Calculations on delta-TaN (space group Fm-3m) with BLYP yield an energy of formation of -0.71 eV/atom. Measurements on TaN (hexagonal) find a formation enthalpy of -251 kJ/mol (298 K).

Calculations on MnP-type palladium monogermanide with r2SCANh yield an energy of formation of -0.46 eV/atom.

With AM05, we obtain for BaSn$_{5}$ (space group P6/mmm, hexagonal) an energy of formation of -0.35 eV/atom.

With r2SCAN+D4, we obtain for CaGa$_{2}$O$_{4}$ (calcium gallate) (space group Pna2$_{1}$, orthorhombic) an energy of formation of -2.49 eV/atom.

With revTPSS, we obtain for GaMo4S8 (space group F-43m) an energy of formation of -0.79 eV/atom.

With r2SCANh, we obtain for B2 HfRu (space group Pm-3m) an energy of formation of -0.97 eV/atom. In the lab, it shows a formation enthalpy of -183.6 kJ/mol (calorimetry).

With DFT-PBEsol, we obtain for YCu$_{2}$ (space group Imma, orthorhombic) an energy of formation of -0.25 eV/atom.

Calculations on Cr$_{23}$C$_{6}$ (space group Fm$\bar{3}$m, cubic) with PET-OMat (a learned potential that was trained on PBE), at its own relaxed structure and not DFT's yield an energy of formation of -0.09 eV/atom. Experiment gives Cr23C6 (Fm-3m) a formation enthalpy of -87.2 kcal/mol, or -0.13 eV/atom (298 K).

Calculations on BaNiF$_{4}$ (barium nickel fluoride) (space group Cmc2$_{1}$, orthorhombic) with BLYP yield an energy of formation of -2.95 eV/atom.

With HSE06, corrected for spin-orbit coupling, we obtain for zincospiroffite (Zn$_{2}$Te$_{3}$O$_{8}$) an energy of formation of -1.16 eV/atom. In the lab, it shows a formation enthalpy of -1722 kJ/mol (powder, 298.15 K, acid-solution calorimetry in 5 N HCl).

Calculations on beta-ferrous selenide (space group P4/nmm, tetragonal) with r2SCANh yield an energy of formation of -0.52 eV/atom. Experimentally, it has a formation enthalpy of -75.3 kJ/mol, or -0.39 eV/atom (298 K).

With r2SCAN+rVV10, we obtain for gamma'-Bi$_{2}$MoO$_{6}$ an energy of formation of -1.78 eV/atom.

With rev-vdW-DF2, we obtain for Co2FeSi (space group Fm-3m) an energy of formation of -0.33 eV/atom. As measured, it has a formation enthalpy of -154 kJ/mol (powder, 298 K, high-temperature direct synthesis calorimetry).

With revPBE, we obtain for PbHfO$_{3}$ (lead hafnate) (space group Pbam, orthorhombic) an energy of formation of -2.36 eV/atom.

With vdW-DF3-opt2, we obtain for CaI$_{2}$ (calcium iodide) (space group P$\bar{3}$m1, trigonal) an energy of formation of -1.66 eV/atom. In the lab, it shows a formation enthalpy of -533.5 kJ/mol (single crystal, 298 K).

With r2SCAN+rVV10, we obtain for CePO4 (space group P21/c) an energy of formation of -3.29 eV/atom. Experimentally, CePO4 (P21/c) has a formation enthalpy of -1942.6 kJ/mol (monazite, 298 K).

Calculations on spinel CdCr2S4 (space group Fd-3m) with DFT-PBE yield an energy of formation of -0.71 eV/atom.

With DFT-PBE, we obtain for cubic potassium niobium oxide an energy of formation of -2.51 eV/atom. When KNbO3 (orthorhombic perovskite, Amm2) is measured, the formation enthalpy is -1336 kJ/mol (powder, 298 K, oxide melt solution calorimetry with thermochemical cycle).

With r2SCANh, we obtain for anti-NiAs-type chromium monohydride an energy of formation of 0.02 eV/atom. Experimentally, CrH (P63/mmc) has a formation enthalpy of -6 kJ/mol (298 to 423 K).

With r2SCAN+D4, we obtain for Sr(N3)2 (space group Fddd) an energy of formation of -0.27 eV/atom. When Sr(N3)2 (Fddd) is measured, the formation enthalpy is 1.7 kcal/mol, or 0.0105 eV/atom.

With hybrid DFT (HSE06), we obtain for tetragonal zirconium trialuminide an energy of formation of -0.56 eV/atom. In experiments on ZrAl3 (I4/mmm), the formation enthalpy is -206.4 kJ/mol (D023 tetragonal (tI16), 298 K, solution calorimetry in liquid Al).

With BEEF-vdW, we obtain for CoPt3 (space group Pm-3m) an energy of formation of -0.06 eV/atom.

With HSE06+D3, we obtain for AgSbO3 (space group Fd-3m) an energy of formation of -1.05 eV/atom.

Calculations on EuCdGeS$_{4}$ (space group Ama2, orthorhombic) with BEEF-vdW yield an energy of formation of -1.00 eV/atom.

Calculations on FePS$_{3}$ (iron phosphorus trisulfide) (space group C2/m, monoclinic) with revTPSS (remark: it relaxed far from the starting structure) yield an energy of formation of -0.27 eV/atom.

Calculations on Hg$_{7}$InS$_{6}$Cl$_{5}$ (space group P$\bar{1}$, triclinic) with DFT-PBEsol yield an energy of formation of -0.49 eV/atom.

Calculations on hexagonal holmium manganite (space group P6$_{3}$cm, hexagonal) with hybrid DFT (HSE06) yield an energy of formation of -2.89 eV/atom.

With r2SCANh, we obtain for α-calcium fluoride an energy of formation of -4.28 eV/atom. Measurements on it find a formation enthalpy of -290.3 kcal/mol.

Calculations on fluorite-type strontium chloride (space group Fm$\bar{3}$m, cubic) with DFT-PBEsol yield an energy of formation of -2.57 eV/atom. Experimentally, SrCl2 (Fm-3m) has a formation enthalpy of -829 kJ/mol, or -2.86 eV/atom (298 K).

With vdW-DF2, we obtain for monticellite (calcium magnesium orthosilicate) an energy of formation of -3.25 eV/atom. When it is measured, the formation enthalpy is -2263.1 kJ/mol (monticellite, 298 K).

Calculations on KSb$_{5}$S$_{8}$ (space group Pc, monoclinic) with DFT (r2SCAN) yield an energy of formation of -0.48 eV/atom.

Calculations on columbite nickel niobate with DFT-PBE yield an energy of formation of -2.23 eV/atom.